Compound; Symmetry; Case; Method; Average volume per atom [Å^3/atom]; observed
tetragonal Zn7STe6; I-4m2, no. 119; -; DFT (r2SCAN); 27.1; -
Cd3HgS2Se2; R3m; +0.8% biaxial strain in the (11-20) plane; hybrid DFT (HSE06); 27.6; -
AuBe5-type Ni5U; -; +4.5% biaxial strain in the (111) plane; BEEF-vdW; 13.8; -
orthorhombic Al4Ag5; Immm, no. 71; +1.2% biaxial strain in the (010) plane; DFT (r2SCAN); 16.5; -
rhombohedral Sr4Te3; R-3m, no. 166; -0.8% uniaxial strain along [1-100]; DFT-LDA; 37.7; -
trigonal Hf6NO; P3, no. 143; -; DFT (PBEsol); 16.9; -
tetragonal Ag2CoSc3; P4/mmm, no. 123; -; MACE-MPA-0 (machine-learned potential); 18.5; -
cubic Ag15P4S16Cl3; I-43d, no. 220; -; hybrid DFT (HSE06); 22.3; volume 21.49 Å³/atom (diffraction)